[PBE+D4] SrCu2Ga (space group R-3m), (11-20) surface, 8.4 Å film: work function φ = 3.60 eV
[r2SCAN meta-GGA] hexagonal InGaAlAs3 (space group P63mc, #186): heat of formation = -0.45 eV per atom
[r²SCAN+rVV10] GeCr2SiSe6, point defect V_{Cr}^0 in a sheet, periodic cell with 30 atoms (remark: doubtful: the moment doesn't fit the electron count, so bands are partly filled on this k-mesh): total magnetization of the cell = 12.96 Bohr magnetons, largest on-site spin moment = 2.947 Bohr magnetons
[DFT-LDA] rhombohedral Ti5C2N3 (space group R-3m, #166): DOS near E_F (about ±0.4 eV) = 0.325 states/eV per atom
[SevenNet-0 (machine-learned potential)] hexagonal Ta2WMoN4 (space group P-6m2, #187), point defect V_{W}^0, vs. pure elements, 32 atoms/cell: formation enthalpy = 0.64 eV
[LAK] Pb2STe (space group R-3m), (11-20) surface, 8.9 Å film (remark: doubtful: it includes the strain energy of another functional's geometry): specific surface energy = 0.19 J/m²
[DFT (PBEsol)] (001) orthorhombic CaBr2 surface, slab thickness = 6.5 Å: ionization energy = 6.22 eV
[HSE06@PBE] (100) orthorhombic Cd2SSe surface (space group Pmn21, #31), slab thickness = 6.3 Å: ionization energy = 6.36 eV
[r²SCAN+D4] rhombohedral Sb2Se3, point defect V_{Sb}^0, Se-rich limit, 35-atom supercell (remark: doubtful: it includes the strain energy of another functional's geometry): formation enthalpy = 0.77 eV
[r2SCAN meta-GGA] cubic CsRbPtI6 (space group F-43m, #216): effective mass of electrons = 0.38 mₑ
[HSE06 hybrid DFT] (010) orthorhombic In2GaAs3 surface (space group Imm2, #44), slab thickness = 12.6 Å: CBM depth below vacuum = 3.92 eV
[DFT (PBEsol)] A15 Mo3Ga, point defect Ga_{Mo}^0, Ga-rich limit, 32-atom supercell: formation enthalpy = 1.12 eV
[DFT (PBEsol)] monoclinic Ti2MoWH2 (space group Cm, #8), point defect W_{Mo}^0, periodic cell with 24 atoms: avg. 1NN radial relaxation around the defect (+ outward, − inward) = 0.011 Å, maximum displacement of a host atom from its unrelaxed position = 0.033 Å
[MACE-MPA-0 (machine-learned potential)] chalcopyrite CuGaSe2 (space group I-42d, #122): atomic volume = 22.7 Å3/atom [measured: volume = 21.76 Å³/atom (293 K, diffraction)]
[MACE-MPA-0 (machine-learned potential)] tetragonal Sr2ZrTiO6 (space group I4/m, #87), point defect V_{Sr}^0, vs. pure elements, 30 atoms/cell: formation enthalpy = 7.96 eV
[DFT (PBE)] (010) orthorhombic Zn2SnO4 surface (space group Pbam, #55), slab thickness = 14.6 Å: specific surface energy = 0.42 J/m²